Within DFT-PBEsol, SrZn13 (space group Fm-3c) (-3% biaxial strain in the (001) plane) is found to have a V/N of 14.8 A^3/atom. In experiments on unstrained SrZn13 (Fm-3c), the volume is 16.37 Å³/atom (diffraction).
GaAl5N6 (space group Cm) was studied in DFT-PBE, where its unit-cell parameter a equals 11.49 angstrom, its cell length b equals 3.143 angstrom, its lattice parameter c equals 7.431 angstrom, its ρ_calc equals 3.693 g cm⁻³, its average distance from each atom to its closest neighbor equals 1.906 angstrom and its conventional unit-cell parameter β equals 104.7 deg.
WMoIrCu (space group Pmm2) was studied in DFT-PBE (remark: doubtful: it includes the strain energy of another functional's geometry), where its ΔHf equals -0.01 eV atom⁻¹.
Cs2In2Br3Cl3 (space group Fmm2) was studied in DFT (LDA), where its V/N equals 32.7 A^3/atom.